DFT results

| Crystal | Symmetry | Case | Method | Theoretical E$_g$ [eV] | experimental value |
|---|---|---|---|---|---|
| Mg$_3$PtPd | - | (001)-oriented film, thickness ≈ 9 Å, indexed as {110} in the underlying tetragonal cell, Li substituted for the outermost Mg | HSE06 | 0.0 | - |
| Ba2Zn | I4/mmm | (110) surface, 14.3 Å film | r2SCAN | 0.0 | - |
| hexagonal CoPt$_2$ | P$\bar{6}$2m | (10$\bar{1}$0) surface, t$_{film}$ = 18.9 Å | HSE06 | 0.0 | - |
| tetragonal AuAl | P4/nmm | (001) surface, t$_{film}$ = 21.0 Å | HSE06 | 0.0 | bulk AuAl (phase not stated): band gap 0 eV (metallic, no gap) |
| Bi3SbO2S4 | Cm | - | DD-r2SCANH | 2.1 | - |
| Zr6Mn7 | R-3m | (10-11) surface, 4.2 Å film | HSE06 | 0.0 | - |
| tetragonal SrAl$_2$Po$_4$ | I422 | - | HSE06 | 1.5 | - |
| orthorhombic ordered Ga$_{0.5}$Al$_{0.5}$As$_{0.5}$Sb$_{0.5}$ | Pmm2 | (010) surface, t$_{film}$ = 14.6 Å | r2SCAN | 0.8 | - |
| monoclinic FePdNi$_4$ | C2/m | (100) surface, t$_{film}$ = 7.5 Å | HSE06 | 0.0 | - |
| tetragonal Hf$_2$VC$_3$ | I4/mmm | (110) surface, t$_{film}$ = 6.7 Å | HSE06 | 0.0 | - |
| half-Heusler NbCoGe | - | (110) surface, t$_{film}$ = 10.0 Å | HSE06 | 0.3 | - |
| CaRuCuSi$_2$ | - | (100)-oriented film, thickness of about 8 Å, with substitution of the outermost Ca by Sr | HSE06 | 0.0 | - |
| Ir2Rh | I41/amd | (001) surface, 5.7 Å film | TASK | 0.0 | - |
| tetragonal WRh$_4$Pt$_4$ | I4/mmm | (100) surface, t$_{film}$ = 8.2 Å | LDA | 0.0 | - |
| tetragonal Sc$_4$CNO$_2$ | I4/mmm | (100) surface, t$_{film}$ = 6.7 Å | vdW-DF-C09 | 0.0 | - |
| theta-Al$_2$Cu | - | (101) surface, t$_{film}$ = 7.5 Å | r2SCAN | 0.0 | bulk Al2Cu (Al2Cu type, I4/mcm): band gap 0 eV (a metal, no gap) |
| C14 Laves phase ScTc$_2$ | P6$_3$/mmc | - | LDA | 0.0 | band gap 0 eV (a metal, no gap) |
| tetragonal YRh$_2$As$_2$ | P4/nmm | - | PBEsol+DMFT | 0.0 | - |
| HfZrSeO5 | Pm | - | HSE06+D3(BJ) | 2.0 | - |
| tetragonal La$_5$Ag$_4$Sn | P4/mmm | (110) surface, t$_{film}$ = 10.5 Å | HSE06 | 0.0 | - |
| tetragonal SrAu$_4$ZnIn | I$\bar{4}$m2 | - | HSE06 | 0.0 | - |
| monoclinic GaAlBAs$_3$ | Cm | - | r2SCAN | 0.9 | - |
| orthorhombic Ag$_2$CdSiSe$_2$Te$_2$ | Fmm2 | (110) surface, t$_{film}$ = 9.1 Å | HSE06 | 1.7 | - |
| hexagonal Sc$_2$Ni$_3$Ge | P6$_3$/mmc | - | r2SCAN | 0.0 | - |
| orthorhombic Al$_2$O$_3$ (alumina) | Pbcn | - | SCAN | 6.6 | Al2O3 (α, R-3c): band gap 8.8 eV (direct) |
| orthorhombic BaAu$_2$SnSe$_4$ | I222 | - | evGW0@r2SCAN | 1.9 | - |
| monoclinic Na$_3$Li$_2$SbO$_5$ | Cm | - | N12 | 2.4 | - |
| YbRu$_2$Si$_2$ | - | (100)-oriented film, thickness of about 8 Å, with substitution of the outermost Ru by Fe | PBEsol | 0.0 | - |
| SrAu2ZnSn | I-4m2 | (100) surface, 4.4 Å film | HSE06 | 0.0 | - |
| TiO$_2$ (titanium dioxide) | - | (001)-oriented film, thickness ≈ 7 Å | HSE06 | 3.1 | - |
| tetragonal Y$_2$Ti$_2$O$_5$S$_2$ (YTOS) | I4/mmm | (101) surface, t$_{film}$ = 3.7 Å | HSE06 | 2.7 | bulk Y2Ti2O5S2 (Ruddlesden-Popper type layered perovskite, tetragonal, I4/mmm): band gap 1.9 eV (powder, UV-vis diffuse reflectance spectroscopy) |
| orthorhombic BaHOCl | Pnma | (010) surface, t$_{film}$ = 9.5 Å | HSE06 | 5.7 | - |